Calculated properties

PET-OMAD-S (machine-learned potential) run on BaCd2As2 (barium cadmium arsenide) (C2/m) finished: bulk elastic modulus = 47 GPa
GGA-PBEsol run on defect chalcopyrite cadmium gallium telluride (I-4) finished: bulk elastic modulus = 31 GPa
EAM (force field) run on W3Ta (P42/mmc) finished: bulk elastic modulus = 240 GPa
GGA-PBEsol run on In2Ni (I4/mcm) finished: bulk elastic modulus = 91 GPa
GGA-PBEsol run on Ti-W compound TiW2 (P-3m1) finished: bulk elastic modulus = 243 GPa
GGA-PBEsol run on wurtzite GaP (P63mc) finished: bulk elastic modulus = 84 GPa; vs experimental value: GaP (F-43m): bulk modulus 89.3 GPa
PET-OMAD-S (machine-learned potential) run on NaTlO2 (sodium thallium oxide) (R-3m) finished: bulk elastic modulus = 78 GPa
GGA-PBEsol run on O3-RhNaO2 (R-3m), biaxially strained by +3% in the (0001) plane finished: bulk elastic modulus = 109 GPa
GGA-PBE run on 3C-SiC (F-43m) finished: bulk elastic modulus = 212 GPa; vs experimental value: bulk modulus 220 GPa (β)
PET-OMAD-S (machine-learned potential) run on half-Heusler PtTiGe finished: bulk elastic modulus = 155 GPa
PET-OMAD-S (machine-learned potential) run on potassium tetrabromopalladate (P4/mmm) finished: bulk elastic modulus = 12 GPa
GGA-PBEsol run on B3N2As (I-4m2), biaxially strained by -0.8% in the (001) plane finished: bulk elastic modulus = 267 GPa
r²SCAN run on HfZrCSi (P4/mmm) finished: bulk elastic modulus = 157 GPa
r²SCAN run on WGeSi (I4mm) finished: bulk elastic modulus = 210 GPa
PET-MAD-S 1.6 (machine-learned potential) run on Pt-Cu-Al compound PtCu2Al (P-3m1) finished: bulk elastic modulus = 150 GPa
GGA-PBEsol run on Lu3TiN4 (Pm-3m) finished: bulk elastic modulus = 206 GPa
GGA-PBEsol run on GaBPSb (P3m1) finished: bulk elastic modulus = 91 GPa
PET-OMAD-S (machine-learned potential) run on hexagonal close-packed lutecium finished: bulk elastic modulus = 48 GPa; vs experimental value: bulk modulus 47.6 GPa (hcp)
GGA-PBEsol run on YAlN2 (yttrium aluminum nitride) (P3m1) finished: bulk elastic modulus = 138 GPa
GGA-PBEsol run on ScAlN2 (scandium aluminum nitride) (R3m) finished: bulk elastic modulus = 166 GPa
GGA-PBEsol run on rock-salt lithium chloride finished: bulk elastic modulus = 35 GPa; vs experimental value: bulk modulus 31.5 GPa (NaCl type)
GGA-PBEsol run on zinc-blende BeSe (F-43m) finished: bulk elastic modulus = 80 GPa; vs experimental value: bulk modulus 92.2 GPa (zinc blende (B3), powder, 300 K)
EAM (force field) run on face-centered cubic palladium finished: bulk elastic modulus = 195 GPa; vs experimental value: bulk modulus 189 GPa (fcc)
GGA-PBEsol run on wurtzite aluminium nitride, biaxially strained by -0.5% in the (0001) plane finished: bulk elastic modulus = 208 GPa; vs experimental value: unstrained AlN (wurtzite, P63mc): bulk modulus 208 GPa
PET-OMAD-S (machine-learned potential) run on beta-nickel monoaluminide, 2.5 GPa finished: bulk elastic modulus = 167 GPa; vs experimental value: NiAl (Pm-3m) at ambient pressure: bulk modulus 166 GPa
PET-OMat-S (machine-learned potential) run on Li8SeS3 (Pm-3m) finished: bulk elastic modulus = 38 GPa
GGA-PBEsol run on disilicon dinitride oxide (Cmc21), 8 GPa finished: bulk elastic modulus = 98 GPa
PET-OMAD-S (machine-learned potential) run on Pt-Cu compound PtCu2 (Fd-3m) finished: bulk elastic modulus = 202 GPa
SevenNet-l3i5 (machine-learned potential) run on Ru-Cu-Al compound RuCuAl4 (I422) finished: bulk elastic modulus = 106 GPa
GGA-PBEsol run on 2H-zinc(II) sulfide, biaxially strained by -1% in the (11-20) plane finished: bulk elastic modulus = 84 GPa; vs experimental value: unstrained ZnS (P63mc): bulk modulus 76 GPa (single crystal)
GGA-PBEsol run on AlSb (F-43m), at 2 GPa finished: bulk elastic modulus = 63 GPa; vs experimental value: AlSb (zincblende, F-43m) at ambient pressure: bulk modulus 58 GPa
PET-OMAD-S (machine-learned potential) run on TiNb2B6 (R-3m) finished: bulk elastic modulus = 237 GPa